Calculated properties

Task: estimate the GGA-PBEsol result for ZnTa2O6 (space group P42/mnm).
Answer: calculated electronic band gap 2.87 eV
As measured, ZnTa2O6 (Pbcn) has a band gap of 4.36 eV.

Task: estimate the HSE result for ScNbRuFe (space group F-43m).
Answer: D(E) averaged from about 0.2 eV below to about 0.2 eV above EF 0.162 states/eV per atom, ⟨vF⟩ 4.958 10⁵ m/s, arithmetic mean of the Voigt and Reuss shear moduli 113.9 GPa, E_VRH 286.3 GPa, c11 391.8 GPa and c12 98.57 GPa

Q: What does r²SCAN give for GeSiO4 (space group I41md) (-2% uniaxial strain along [110])?
A: The ΔE vs. the undeformed cell is 2.779 meV/atom and the tension-positive uniaxial stress is -5.209 GPa.

Task: estimate the GGA-PBEsol result for CuScTe2 (space group R3m) (remark: without LO-TO splitting).
Answer: highest Γ-point phonon frequency 288 1/cm

Q: What does GGA-PBEsol give for MnN (space group I4/mmm)?
A: The unit-cell parameter a is 2.901 angstrom, the c-axis length is 4.039 angstrom, the density is 6.734 g cm⁻³ and the mean distance to the closest neighbouring atom is 2.019 angstrom.
Experimentally, it has a = 2.994, c = 4.175 Å (synchrotron powder X-ray diffraction).

Task: estimate the r2SCAN+SOC result for LaPd4Cu (space group Cmmm).
Answer: calculated electronic band gap 0.00 eV

Task: estimate the PBEsol+D3(BJ) result for ceria (CeO2) (space group Fm-3m) (+1.5% biaxial strain in the (111) plane, other dimensions held).
Answer: ΔE vs. the undeformed cell 7.373 meV/atom and average in-plane stress (tensile positive) 6.124 GPa

Q: What does r²SCAN give for Au2Al2SeS3 (space group Cm) (on the lattice of Au2Ga2SeS3)?
A: The lowest zone-centre optic mode frequency (negative when imaginary) is 55.27 1/cm.

Q: What does r²SCAN give for Y4SeS5 (space group P-1)?
A: The volume is 26.5 Å^3/atom.

Q: What does r²SCAN give for RhCu3 (space group I4/mmm) (remark: doubtful)?
A: The intraband plasma frequency ωp (isotropic average) is 2.186 eV, the intraband plasma energy for polarisation parallel to the basal plane is 2.291 eV and the Drude plasma energy ħω_p along the c axis is 1.958 eV.

Task: estimate the HSE result for NaLiSrBr4 (space group Cm) (at 2 GPa).
Answer: distance from sodium to the furthest atom in its first coordination sphere 2.889 angstrom and volume change -11.69 %

Task: estimate the SCAN+rVV10 result for Zr2GaN (space group P63/mmc).
Answer: D(E) averaged from about 0.2 eV below to about 0.2 eV above EF 0.316 states/eV per atom